| Compound | Symmetry | Case | Functional | Remark | Result | observed |
|---|---|---|---|---|---|---|
| HgSn2Se3 | I4/mmm | - | r2SCAN | - | density 7.188 g/cm³; mean distance to the nearest neighbour 2.933 Å; lattice constant a 4.145 Å; lattice constant c 18.15 Å; mean distance from the Hg site to its 6 nearest neighbours 2.996 Å | - |
| Sr2Fe3O5 | Cmmm, orthorhombic | - | r2SCAN | - | density of states within about 0.2 eV of the Fermi level 0.205 states/eV per atom; spin polarisation near the Fermi level -62.67 %; largest spin moment on one atom 3.503 μB | - |
| Co6AgCu | C2/m, monoclinic | - | WC | - | density of states within about 0.2 eV of the Fermi level 1.226 states/eV per atom; spin polarisation near the Fermi level -75.38 %; largest spin moment on one atom 1.675 μB | - |
| UCuP2 | I4/mmm, tetragonal | +3% biaxial strain in the (001) plane | PBEsol+SOC | doubtful | net moment 0.21 μB per atom | unstrained UCuP2 (I4/mmm): saturation moment per atom = 0.245 μB (single crystal, magnetisation) |
| K2CuAuC4 | P4/mmm | - | r2SCAN | - | energy of formation 0.12 eV per atom | - |
| AsO2 | C2/c | - | PBEsol | - | lowest optical phonon at the zone centre (negative if imaginary) 89.14 cm⁻¹; mean electronic relative permittivity 5.760; long-wavelength refractive index (mean over directions) 2.400 | - |
| Pt5Cu | P4/mmm | - | HSEsol | - | volume 14.3 Å³ per atom | - |
| Mn4RhPt | F-43m, cubic | - | r2SCAN | not the ground state | energy of formation 0.17 eV per atom | - |
| Cr4AgZnSe8 | F-43m, cubic | - | optPBE-vdW | - | volume 21.9 Å³ per atom | - |
| Hf4CO | I4_1md, tetragonal | - | r²SCAN+rVV10 | - | density of states within about 0.4 eV of the Fermi level 0.380 states/eV per atom | - |
| In2Al2NAs3 | Amm2, orthorhombic | +2.25% shear strain between [100] and [001] | r2SCAN | - | energy relative to the unstrained cell 1.423 meV/atom; shear stress 0.944 GPa | - |
| CaBi2HfO6 | P-6m2, hexagonal | - | r2SCAN | - | energy of formation -2.21 eV per atom | - |